Simulation summary

compound & space group & system & observed & functional & remark & result \\
\hline
ordered Nb$_{0.5}$Ta$_{0.5}$Al$_3$ & C2/m & +2% biaxial strain in the (001) plane, other dimensions held & - & DFT (PBEsol) & - & density of states within about 0.2 eV of the Fermi level 0.152 states/eV per atom \\
MgNbC$_2$ & P4/mmm & - & - & r2SCAN meta-GGA & - & density of states within about 0.2 eV of the Fermi level 0.465 states/eV per atom; mean Fermi velocity 4.875 10⁵ m/s \\
tetragonal CsO$_2$ & I4/mmm & at 2 GPa & - & DFT (PBEsol) & - & density of states within about 0.2 eV of the Fermi level 2.081 states/eV per atom; mean Fermi velocity 1.114 10⁵ m/s \\
hexagonal close-packed Cu & - & - & - & DFT (PBE) & - & density of states within about 0.2 eV of the Fermi level 0.319 states/eV per atom; mean Fermi velocity 9.648 10⁵ m/s \\
Bi$_2$SbTe$_3$ & P$\bar{3}$m1 & -2.4% biaxial strain in the (0001) plane, other dimensions held & - & DFT (PBEsol) & - & density of states within about 0.2 eV of the Fermi level 0.538 states/eV per atom; energy relative to the unstrained cell 17.25 meV/atom; mean in-plane stress, positive in tension -3.863 GPa \\
Ti$_2$CO & R$\bar{3}$m & - & - & DFT-LDA & - & density of states within about 0.2 eV of the Fermi level 0.415 states/eV per atom \\
LaVO$_3$ & Pm$\bar{3}$m & at 2 GPa & LaVO3 (Pnma) at ambient pressure: ordered moment = 1.3 μB (for V, roughly, by neutron scattering) & DFT (PBE) & - & density of states within about 0.2 eV of the Fermi level 0.634 states/eV per atom; largest spin moment on one atom 1.326 μB \\
LaRh$_2$As$_2$ & P4/nmm & -0.75% biaxial strain in the (001) plane & - & vdW-DF & - & density of states within about 0.2 eV of the Fermi level 0.782 states/eV per atom; energy relative to the unstrained cell 0.552 meV/atom; mean in-plane stress, positive in tension -0.820 GPa \\
Li$_2$CrSe$_2$ & P$\bar{4}$m2 & - & - & WC & - & density of states within about 0.2 eV of the Fermi level 0.413 states/eV per atom; spin polarisation near the Fermi level 100 %; largest spin moment on one atom 3.426 μB \\
ZrTi$_3$Si$_2$Ge$_2$ & Pm & - & - & DFT-LDA & - & density of states within about 0.2 eV of the Fermi level 0.435 states/eV per atom \\
fluorite-type PtIn$_2$ & - & - & - & DFT (PBE) & - & density of states within about 0.2 eV of the Fermi level 0.397 states/eV per atom; mean Fermi velocity 11.03 10⁵ m/s \\
Co & Fm$\bar{3}$m & - & Co (cubic close-packed (fcc), nanocrystalline, Fm-3m): ordered moment = 1.8 μB (film, 21.6 nm, for Co, 300 K, SQUID magnetometry) & DFT-LDA & - & density of states within about 0.2 eV of the Fermi level 1.220 states/eV per atom; mean Fermi velocity 3.564 10⁵ m/s; spin polarisation near the Fermi level -73.71 %; largest spin moment on one atom 1.657 μB \\
Pd$_3$Sn & P$\bar{6}$m2 & +1.2% biaxial strain in the (0001) plane & - & DFT (PBE) & doubtful & density of states within about 0.2 eV of the Fermi level 0.798 states/eV per atom \\
δ-WN & - & -0.75% uniaxial strain along [11-20] & - & DFT (PBEsol) & - & density of states within about 0.2 eV of the Fermi level 0.492 states/eV per atom; mean Fermi velocity 7.307 10⁵ m/s; energy relative to the unstrained cell 0.978 meV/atom; uniaxial stress, positive in tension -4.187 GPa \\
SiC & P6$_3$/mmc & - & - & r²SCAN+rVV10 & - & density of states within about 0.2 eV of the Fermi level 0.095 states/eV per atom \\
B2 NiMn & - & - & - & r2SCAN meta-GGA & - & density of states within about 0.2 eV of the Fermi level 0.529 states/eV per atom; mean Fermi velocity 4.721 10⁵ m/s; spin polarisation near the Fermi level -41.84 %; largest spin moment on one atom 3.834 μB \\
ZrCS & C2/m & -2% biaxial strain in the (001) plane & - & DFT (PBE) & - & density of states within about 0.2 eV of the Fermi level 0.300 states/eV per atom; energy relative to the unstrained cell 7.896 meV/atom; mean in-plane stress, positive in tension -3.886 GPa \\
NbTaC2 & R-3m & - & - & LAK & - & density of states within about 0.2 eV of the Fermi level 0.321 states/eV per atom; mean Fermi velocity 7.782 10⁵ m/s \\
Mo$_3$Mn$_3$IrPd & Pm & - & - & DFT (PBE) & - & density of states within about 0.2 eV of the Fermi level 1.162 states/eV per atom \\
NiCoO$_2$ & R$\bar{3}$m & - & - & DFT-LDA & doubtful & density of states within about 0.2 eV of the Fermi level 0.457 states/eV per atom \\
TiHfCN & P4/mmm & - & - & DFT (PBE) & - & density of states within about 0.2 eV of the Fermi level 0.293 states/eV per atom; mean Fermi velocity 6.691 10⁵ m/s \\
Ni3AgIn6 & P3m1 & -3.6% biaxial strain in the (11-20) plane & - & DFT (PBEsol) & - & density of states within about 0.2 eV of the Fermi level 0.275 states/eV per atom; mean in-plane stress, positive in tension -7.507 GPa \\
Co1 Mo1 O6 Sr2 & Fm$\bar{3}$m & at a pressure of 2 GPa & - & rSCAN & - & density of states within about 0.2 eV of the Fermi level 0.390 states/eV per atom; spin polarisation near the Fermi level -100 %; largest spin moment on one atom 2.742 μB \\
fcc Ta & - & - & - & DFT (PBEsol) & - & density of states within about 0.2 eV of the Fermi level 1.199 states/eV per atom; mean Fermi velocity 5.731 10⁵ m/s \\